DFT results

[r2SCAN] ScTi (space group Pmmn): resistivity times mean free path along worst axis = 96.0 ×10⁻¹⁶ Ω m²
[r2SCAN] LaPt2Zn4 (space group P4_2/mnm): electrons per atom (filled shells, La 5d) = 2.4, band centre from the Fermi level (filled shells, La 5d) = -3.21 eV, electrons per atom (filled shells, La 4f) = 0.2, band centre from the Fermi level (filled shells, La 4f) = -2.35 eV, electrons per atom (filled shells, Pt 5d) = 9.2, band centre from the Fermi level (filled shells, Pt 5d) = -3.53 eV
[r2SCAN] MoFeB (space group Pnma): bulk modulus = 265 GPa
[r2SCAN] fluorite-type platinum dialuminide: shear modulus = 44.3 GPa, Young's modulus = 121 GPa, Poisson ratio = 0.36, density = 8.04 g/cm³, hydrostatic bulk modulus = 143 GPa, universal anisotropy index = 0.10; vs observed: density 7.963 g/cm³ (X-ray)
[r2SCAN] MgCoGa5 (space group P4/mmm): permittivity at 633 nm (ε1) = -7.0, permittivity at 633 nm (ε2) = 33
[r2SCAN] LiBe2AlS4 (space group I-42m): energy of formation = -1.3 eV/atom
[r2SCAN] Sr2AgZn4Si3 (space group P-4m2): electrons per atom (filled shells, Ag 4d) = 9.8, band centre from the Fermi level (filled shells, Ag 4d) = -5.19 eV, electrons per atom (filled shells, Zn 3d) = 10, band centre from the Fermi level (filled shells, Zn 3d) = -7.68 eV, electrons per atom (filled shells, Si 3p) = 4.0, band centre from the Fermi level (filled shells, Si 3p) = -2.75 eV
[r2SCAN] VP (vanadium phosphide) (space group Pnma): energy of formation = -0.9 eV/atom; vs observed: VP (P63/mmc): formation enthalpy -1.322 eV/atom (298 K)
[r2SCAN] Ti2Pd2InBi (space group I-42d): bulk over shear modulus = 2.76, longitudinal sound speed = 4.51 km/s, transverse sound speed = 2.23 km/s, mean sound speed = 2.50 km/s, Debye temperature = 273 K, minimum lattice thermal conductivity = 0.67 W/(m K)
[r2SCAN] Ti6PdAs2 (space group P-62m): bulk modulus = 146 GPa
[r2SCAN] Cu (copper): volume = 11 Å³/atom; vs observed: volume 11.81 Å³/atom (diffraction)
[r2SCAN] BaZn(SeO4)2 (space group R-3): quadrupole coupling size (Zn) = 1.89 MHz, highest NQR line (Zn) = 0.567 MHz, field gradient Vzz (Se) = -0.57 ×10²¹ V/m², field gradient's asymmetry (Se) = 0.00
[r2SCAN+U] Rb3V2Cl2F5 (space group I4/mmm): electrons per atom (filled shells, Rb 4p) = 6.0, band centre from the valence band top (filled shells, Rb 4p) = -10.59 eV, electrons per atom (filled shells, V 3d) = 3.4, band centre from the valence band top (filled shells, V 3d) = -0.64 eV, electrons per atom (filled shells, Cl 3p) = 5.7, band centre from the valence band top (filled shells, Cl 3p) = -3.43 eV
[HSE06] Ca5Po4Se (space group Immm): theoretical least direct gap = 2.26 eV, theoretical band gap with spin-orbit coupling = 1.27 eV, theoretical least direct gap with spin-orbit coupling = 1.58 eV
[r2SCAN+rVV10] RbAgRuCl6 (space group C2): hole mass (along c) = 2.5 m_e, hole mass (along b) = 2.6 m_e, hole mass (normal to the bc plane) = 7.2 m_e
[r2SCAN+rVV10] Rb4PoS (space group R-3m): nearest neighbours (Rb–S) = 3.30 Å, nearest neighbours (Rb–Po) = 3.63 Å